When Sc₄Sb₂AsTe [No. 65] is calculated with HISS, the lowest optical phonon at the zone centre (negative if imaginary) is 76.11 cm⁻¹. When ScPd₂Ga₂ [No. 164] is calculated with r²SCAN, the density is 7.520 g/cm³, the mean distance to the nearest neighbour is 2.515 Å, the lattice constant a is 4.473 Å, the lattice constant c is 5.063 Å and the mean distance from the Ga site to its 11 nearest neighbours is 2.883 Å. We ran MACE-MPA-0 (machine-learned potential) on IrGe [No. 129] and found that its volume is 15.5 Å³ per atom. As measured, IrGe (Pnma) has a volume of 15.37 Å³/atom (diffraction). When BaPb₂V₆O₁₈ [No. 5] is calculated with LDA, the computed smallest direct gap is 2.738 eV. When HfNbN [No. 65] is calculated with PBEsol, the density of states within about 0.2 eV of the Fermi level is 0.540 states/eV per atom, the Drude plasma energy (mean over directions) is 4.674 eV and the resistivity times mean free path, ρλ (mean over directions) is 11.29 10⁻¹⁶ Ω m². When InGa₂Al₂As₅ [No. 119] (-3% uniaxial deformation along [110]) is calculated with HSE06, the lowest optical phonon at the zone centre (negative if imaginary) is 53.61 cm⁻¹. When TiAu4 [I4/m] is calculated with PBEsol, the computed band gap is 0.00 eV. We ran PBEsol on SrGaAlTe2S2 [Pnc2] and found that its computed band gap is 1.80 eV. We ran LDA on In₃AlPAs₃ [No. 8] (remark: doubtful: it includes the strain energy of another functional's geometry) and found that its formation energy is -0.26 eV per atom. When ordered MoS₁.₇₅Te₀.₂₅ [No. 160] is calculated with HSE06, the volume is 18.9 Å³ per atom. When MoP [P-6m2] (+2% biaxial strain in the (11-20) plane) is calculated with PBEsol, the phonon-limited resistivity at 300 K is 11.5 μΩ cm. We ran DD-r2SCANH on ScInAl₂N₄ [No. 115] (at 7.5 GPa) and found that its computed smallest direct gap is 3.891 eV.